## rhombohedral F₆HfTl₂ in #160
r²SCAN results
atomic volume: 23.2 Å3/atom

## half-Heusler BiPdSc
r2SCAN+rVV10 results
atomic volume: 22.3 Å3/atom

## trigonal As₂BaHfO₆ in #164
GGA-PBEsol results
atomic volume: 18.7 Å3/atom

## cubic Cr₂O₄Zn in #227
r2SCAN+U results
atomic volume: 10.3 Å3/atom
observed: volume 10.32 Å³/atom (298 K, diffraction)

## orthorhombic AgAsS₂ in #36
r2SCAN+rVV10 results
atomic volume: 21.6 Å3/atom
observed: AgAsS2 (R-3): volume 21.44 Å³/atom (diffraction)

## monoclinic ordered CsI₁.₅Br₀.₅ in #12
r2SCAN+rVV10 results
atomic volume: 44.2 Å3/atom

## monoclinic BiCs₂LiO₄ in #11
r²SCAN results
atomic volume: 22.2 Å3/atom

## trigonal ordered Na₀.₅Li₀.₅CdSb in #156
r²SCAN results
atomic volume: 25.2 Å3/atom

## AcIrIn5 in P4/mmm
r²SCAN results
atomic volume: 25.4 Å3/atom

## cubic Br₆Cs₂CuLu in #225
r²SCAN results
atomic volume: 32.3 Å3/atom

## orthorhombic BiCuSe₂ in #62
r2SCAN+rVV10 results
atomic volume: 24.6 Å3/atom

## Sr2Cu3O5 in Cmmm
vdW-DF-cx results
atomic volume: 13.0 Å3/atom

## orthorhombic Lu₂S₄Y in #65
GGA-PBEsol results
atomic volume: 21.7 Å3/atom

## vacancy-ordered double perovskite Br₆Cs₂Sn in #225
r²SCAN results
atomic volume: 36.8 Å3/atom

## rhombohedral C₂HfMo in #166
r²SCAN results
atomic volume: 11.3 Å3/atom

## rhombohedral B₄Hg₆O₉ in #146
r²SCAN results
atomic volume: 16.6 Å3/atom